Computed values

Crystal & Space group & Theory & Result & lab value \\
\hline
YZrAs$_{4}$ & P2$_{1}$/m & DFT-r2SCAN & formation energy from the elements -1.0 eV per atom & - \\
SrCr$_{2}$O$_{4}$ & P2$_{1}$/m & r²SCAN+rVV10 & formation energy from the elements -2.7 eV per atom & - \\
K6Lu5VO12 & R3m & r²SCAN+U & formation energy from the elements -2.9 eV per atom & - \\
ScFeH$_{4}$ & Cmcm & DFT-r2SCAN & average volume per atom 7 Å³/atom & - \\
Fe7O10 & C2/m & r²SCAN+U & max. atomic moment 3.96 Bohr magnetons; magnetization 0.37 T; energetic preference for ferromagnetism over the lowest-lying alternative ordering -178 meV per magnetic atom & - \\
AcZnNS & P63mc & r²SCAN+rVV10 & average volume per atom 21 Å³/atom & - \\
pyrite-type manganese ditelluride & - & r²SCAN+rVV10 & net magnetization 0.0 μB per atom & - \\
La$_{2}$FeVO$_{6}$ & P2$_{1}$/c & r²SCAN+U & average volume per atom 12 Å³/atom & - \\
CoAlCr$_{2}$O$_{6}$ & R3 & r²SCAN+U & theoretical density 5.19 g/cm³; energy above the convex hull of competing phases 58 meV per atom & - \\
LuOI & P4/nmm & vdW-DF-cx & average volume per atom 22 Å³/atom & volume = 22.80 Å³/atom (293 K, diffraction) \\
Rb$_{2}$NaVCl$_{6}$ & Fm$\bar{3}$m & r²SCAN+rVV10 & formation energy from the elements -2.1 eV per atom & - \\
Rh$_{2}$ZrAl & Fm$\bar{3}$m & DFT-r2SCAN & formation energy from the elements -1.0 eV per atom & - \\